First-principles data

## H2CoSeO5 (space group C2/c), -3% biaxial strain in the (001) plane
PET-OMat-S (machine-learned potential) results
cell volume per atom: 11 Å³ per atom

## hexagonal CsCdBr₃
DFT (PBE) results
cell volume per atom: 37 Å³ per atom
experiment: CsCdBr3 (P63mc): volume = 34.87 Å³/atom (293 K, diffraction)

## trigonal In₃AlBi₄ (space group P3m1, No. 156)
DFT (PBEsol) results
cell volume per atom: 36 Å³ per atom

## orthorhombic InAl₅P₂As₄ (space group Pmm2, No. 25), +2.4% biaxial strain in the (010) plane
DFT (PBEsol) results
cell volume per atom: 24 Å³ per atom

## tetragonal TaAs₂ (space group I4/mmm, No. 139)
vdW-DF-C09 results
cell volume per atom: 17 Å³ per atom

## cubic Y₂Mn₂O₇ (space group Fd3̄m, No. 227), -1.5% biaxial strain in the (001) plane
SevenNet-l3i5 (machine-learned potential) results
cell volume per atom: 11 Å³ per atom
experiment: unstrained Y2Mn2O7 (Fd-3m): volume = 11.03 Å³/atom (diffraction)

## cubic Sr₂TiGeO₆ (space group Fm3̄m, No. 225)
DFT (PBEsol) results
cell volume per atom: 11 Å³ per atom

## hexagonal MgZnPF (space group P6̄m2, No. 187)
PET-MAD-S 1.6+D3(BJ) (machine-learned potential) results
cell volume per atom: 17 Å³ per atom

## orthorhombic GeSi₇ (space group Pmm2, No. 25)
rSCAN results
cell volume per atom: 20 Å³ per atom

## B1 ZnO
DFT (PBE) results
cell volume per atom: 10 Å³ per atom
experiment: ZnO (P63mc): volume = 11.90 Å³/atom (293 K, diffraction)

## trigonal SnGe₃ (space group P3m1, No. 156)
GFN1-xTB (tight binding) results
cell volume per atom: 26 Å³ per atom

## rhombohedral WSeTe (space group R3m, No. 160)
r2SCAN+rVV10 results
cell volume per atom: 23 Å³ per atom